DFT results

ErVO$_4$ (I4$_1$/amd) / revTPSS / bulk modulus K: 139 GPa [experimental value: bulk modulus = 134 GPa (single crystal, single-crystal XRD in helium)]